First-principles data

1. MoB4 [Immm]: PET-OMAD-S (machine-learned potential) softest optical mode frequency at q = 0 (negative if unstable) 388.5 cm⁻¹
2. WGeSi [I4mm], (110) surface, 6.9 Å film: DFT (PBE) (remark: doubtful: it includes the strain energy of another functional's geometry) surface energy γ 1.90 J/m²
3. CaPd2As2(1 0 0) [I4/mmm], 6.4 Å thick: DFT (PBEsol) mean nearest-neighbour distance 2.572 Å, height difference between the highest and lowest nuclei in the film 4.723 Å, minimum distance between any two atoms 2.431 Å
4. beta-Si3N4(0001), 7.3 Å thick: BLYP theoretical band gap 1.86 eV [expt.: bulk Si3N4 (amorphous): band gap 5.0 eV (approximate value)]
5. PbRu3O8 [Cmmm], neutral native O interstitial (O_i), 24-atom host supercell: DFT (PBE) largest atomic shift in the host crystal 0.747 Å
6. SnSiO4 [Cmmm]: DFT (PBEsol) (remark: doubtful: it includes the strain energy of another functional's geometry) formation energy per atom -2.16 eV/atom
7. LiCuH2(1 1 0) [I-42d], 9.0 Å thick: GLLB-SC theoretical minimum vertical band gap 3.772 eV
8. RuPdZnPb [P4mm], neutral antisite Pb on the Ru sublattice (Pb_Ru), 32-atom supercell, referenced to the pure elements: PET-OMat-S (machine-learned potential) formation enthalpy 1.09 eV
9. Al4As3P [P-43m], Sn substituting for Al, 1 in 16: revPBE+D3(BJ) theoretical max. energy gap near EF 1.417 eV, theoretical energy gap between occupied and unoccupied states 0.000 eV
10. Si4Ge3C [P-43m]: DFT (PBEsol) polycrystalline P-wave velocity 6.766 km/s, shear sound speed (polycrystalline) 3.985 km/s, elastic Debye temperature θD 497.9 K
11. 2H-BaCoO3 [P63/mmc]: HSE06 hybrid DFT largest atomic spin magnetic moment 0.925 μ_B [expt.: ordered moment 0.53 μB (hexagonal, chains of face-sharing CoO6 octahedra, for Co, neutron powder diffraction)]
12. TiSi, (010)-oriented slab, thickness ≈ 8 Å, Ta substituted for the outermost Ti: DFT-LDA mean density of states in a window of roughly ±0.2 eV centred on EF 0.686 states/eV per atom
13. moganite (SiO2) [C2/c], (0 0 1) slab, 13.7 Å thick: WC (remark: doubtful: it includes the strain energy of another functional's geometry) surface energy γ 2.30 J/m² [expt.: SiO2 (phase not stated): mean surface energy 0.2577 J/m² (powder, filler surface in air, sum of dispersion and polar components, gravimetric wetting measurement)]
14. AlN [F-43m], (110) surface, 9.3 Å film: r2SCAN meta-GGA valence band maximum below the vacuum level 5.82 eV [expt.: AlN (P63mc): ionisation energy 9.5 eV (air-exposed epitaxial film, unchanged after sputter and anneal, synchrotron ARUPS)]
15. InGaAsSb [P3m1], (11-20) surface, 6.6 Å film: DFT (PBE) surface energy γ 0.30 J/m²
16. MoFeGa(1 0 0) [I4mm], 4.3 Å thick: revPBE (remark: doubtful: it includes the strain energy of another functional's geometry) surface energy γ 2.35 J/m²
17. ScInGe2O7 [C2]: DFT (PBEsol) theoretical band gap 2.61 eV
18. MnNbAs2 [P-3m1]: MACE-MPA-0 (machine-learned potential) C44 121.5 GPa, VRH Poisson's ratio 0.202, polycrystalline P-wave velocity 4.708 km/s, shear sound speed (polycrystalline) 2.877 km/s, elastic Debye temperature θD 368.2 K
19. Nb2WCN2 [P3m1], C-site P (P_C), substitution level 1/4: DFT-LDA (remark: doubtful: it includes the strain energy of another functional's geometry) substitutional energy 1.12 eV
20. PdTa2S4Se2 [Cm], 2D form, 2-layer slab: r2SCAN+rVV10 mean density of states in a window of roughly ±0.2 eV centred on EF 0.143 states/eV per atom
21. skutterudite IrSb3, Sb-site Pb (Pb_Sb), substitution level 1/24: DFT (PBEsol) (remark: doubtful) net spin magnetic moment per cell 0.174 μ_B, largest atomic spin magnetic moment 0.017 μ_B
22. GeSi5C6 [P3m1], neutral Si vacancy (V_Si) (site 3 of 5), 48-atom host supercell: r2SCAN meta-GGA average outward breathing displacement of the defect's nearest neighbours 0.271 Å, largest atomic shift in the host crystal 0.325 Å
23. AuAg9InSn [P4mm]: DFT (PBEsol) mean density of states in a window of roughly ±0.4 eV centred on EF 0.288 states/eV per atom
24. high-temperature tetragonal NbPO5, neutral O vacancy (V_O) (next to 1 Nb), 28-atom host supercell: optB88-vdW theoretical max. energy gap near EF 2.928 eV, theoretical energy gap between occupied and unoccupied states 0.021 eV
25. CdNiSe2(11-20) [R3m], 4.1 Å thick: DFT (PBE) surface energy γ 0.25 J/m²
26. In2GaPAs2(11-20) [P3m1], 8.4 Å thick: DFT (PBE) valence band maximum below the vacuum level 5.03 eV
27. YBi2SbS6 [Cm]: PBE+D3(BJ) a 18.25 Å, lattice parameter b 3.949 Å, unit-cell parameter c 6.954 Å, angle β between the conventional lattice vectors a and c 96.68 °
28. ordered W0.75Mo0.25Te2 [P-6m2], neutral antisite W on the Te sublattice (W_Te) (site 3 of 4), 36-atom supercell, referenced to the pure elements: rev-vdW-DF2 formation enthalpy 4.31 eV
29. BaScO2F [P4/mmm]: r2SCAN+rVV10 bulk modulus K 133 GPa
30. Nb2AlC MAX phase: DFT (PBEsol) (remark: doubtful: it includes the strain energy of another functional's geometry) formation energy per atom -0.59 eV/atom
31. TlYS2 [R-3m], neutral antisite Y on the Tl sublattice (Y_Tl), 28-atom supercell, referenced to the pure elements: PET-MAD-S 1.6 (machine-learned potential) formation enthalpy -1.09 eV
32. TaSiAs [P4/nmm], Ta-site Zr (Zr_Ta), 25% Zr substitution: r2SCAN meta-GGA a 3.526 Å, unit-cell parameter c 7.981 Å, avg. dopant–NN distance (9 neighbors) 2.741 Å, ΔV/V (per-atom volumes) 2.840 %